{"formula": "Ba₂SeO₅", "sg": "I4mm", "xc": "DFT-HSE06", "calculated Eg (direct) [eV]": 4.00, "calculated Eg (with SOC) [eV]": 4.00, "crystal density [g cm⁻³]": 5.22, "E_hull (compound itself excluded from the hull) [meV atom⁻¹]": 36}
{"formula": "spinel Rh₂CdO₄", "xc": "DFT-HSE06", "calculated Eg (direct) [eV]": 2.75}
{"formula": "BeCaSe₂", "sg": "I4̄2d", "xc": "DFT-HSE06", "calculated Eg (direct) [eV]": 3.29, "calculated Eg (with SOC) [eV]": 3.26, "crystal density [g cm⁻³]": 3.88, "E_hull (compound itself excluded from the hull) [meV atom⁻¹]": 187}
{"formula": "scheelite-type sodium dysprosium tungstate", "sg": "I4̄", "xc": "DFT-HSE06", "remark": "4f levels left out", "calculated Eg (direct) [eV]": 5.52, "calculated Eg (with SOC) [eV]": 5.41}
{"formula": "chalcopyrite SnCdSb₂", "xc": "DFT-HSE06", "calculated Eg (direct) [eV]": 0.20, "calculated Eg (with SOC) [eV]": 0.00}
{"formula": "actinium nitride", "sg": "P6₃mc", "xc": "DFT-HSE06", "calculated Eg (direct) [eV]": 1.56, "calculated Eg (with SOC) [eV]": 0.84}
{"formula": "potassium tetrathiomolybdate", "sg": "Pnma", "xc": "DFT-HSE06", "calculated Eg (direct) [eV]": 2.17, "calculated Eg (with SOC) [eV]": 2.17}
{"formula": "Sc₂Zn₂O₅", "sg": "R3m", "xc": "DFT-HSE06", "calculated Eg (direct) [eV]": 4.29}
{"formula": "Cu₂SrO₂", "sg": "I4₁/amd", "experiment": "band gap 3.3 eV (298 K), density 5.51 g/cm³ (single crystal, direct density measurement)", "xc": "r2SCANh", "calculated Eg (direct) [eV]": 2.91, "crystal density [g cm⁻³]": 5.63, "E_hull (compound itself excluded from the hull) [meV atom⁻¹]": 18}
{"formula": "InGaN2", "sg": "I-42d", "experiment": "In0.5Ga0.5N (alloy, wurtzite, P63mc): band gap 1.75 eV (film, 295 K, optical absorption)", "xc": "DFT-r2SCAN", "calculated Eg (direct) [eV]": 0.77}
{"formula": "Sc2Zr5O13", "sg": "R3", "xc": "DFT-r2SCAN", "calculated Eg (direct) [eV]": 4.42}
{"formula": "BeAg₂GeSe₄", "sg": "I4̄", "xc": "DFT-HSE06", "calculated Eg (direct) [eV]": 1.73, "calculated Eg (with SOC) [eV]": 1.67}
{"formula": "SZO", "sg": "Cmcm", "xc": "DFT-HSE06", "calculated Eg (direct) [eV]": 5.10, "calculated Eg (with SOC) [eV]": 5.09}
{"formula": "TaTiTlO₅", "sg": "Pnma", "xc": "DFT-HSE06", "calculated Eg (direct) [eV]": 4.11, "calculated Eg (with SOC) [eV]": 4.10, "crystal density [g cm⁻³]": 7.27, "E_hull (compound itself excluded from the hull) [meV atom⁻¹]": 1}
{"formula": "AgCuCdSiTe4", "sg": "I-4", "xc": "DFT-HSE06", "calculated Eg (direct) [eV]": 1.12}
{"formula": "Cd3Te2S", "sg": "Cc", "xc": "DFT-HSE06", "calculated Eg (direct) [eV]": 1.54, "calculated Eg (with SOC) [eV]": 1.34}
{"formula": "TaTiSbO₆", "sg": "P1̄", "xc": "DFT-HSE06", "calculated Eg (direct) [eV]": 3.75, "calculated Eg (with SOC) [eV]": 3.66, "crystal density [g cm⁻³]": 6.72, "E_hull (compound itself excluded from the hull) [meV atom⁻¹]": 18}
{"formula": "glaserite-type V₂YK₃O₈", "xc": "DFT-HSE06", "calculated Eg (direct) [eV]": 5.10}
{"formula": "Ag₂GeTe₂S", "sg": "Cmc2₁", "xc": "HSE06+D3", "calculated Eg (direct) [eV]": 1.09, "calculated Eg (with SOC) [eV]": 0.80, "crystal density [g cm⁻³]": 6.00, "E_hull (compound itself excluded from the hull) [meV atom⁻¹]": 84}
{"formula": "β-Al2TiO5", "sg": "Cmcm", "experiment": "density 3.73 g/cm³ (298 K)", "xc": "DFT-HSE06", "calculated Eg (direct) [eV]": 5.10, "crystal density [g cm⁻³]": 3.74, "E_hull (compound itself excluded from the hull) [meV atom⁻¹]": 18}
{"formula": "Nb₂Hg₂O₇ pyrochlore", "xc": "DFT-r2SCAN", "calculated Eg (direct) [eV]": 1.54}
{"formula": "Re₃Se₇Br₇", "sg": "P31c", "xc": "DFT-HSE06", "calculated Eg (direct) [eV]": 2.12}
{"formula": "BeAg₂SiS₄", "sg": "I4̄", "xc": "HSE06+D3", "calculated Eg (direct) [eV]": 3.56, "crystal density [g cm⁻³]": 4.31, "E_hull (compound itself excluded from the hull) [meV atom⁻¹]": -11}
{"formula": "β-Cu2HgI4", "sg": "I-42m", "experiment": "Cu2HgI4 (I-42m): band gap 1.96 eV (film, optical measurement)", "xc": "DFT-HSE06", "calculated Eg (direct) [eV]": 1.80, "calculated Eg (with SOC) [eV]": 1.56}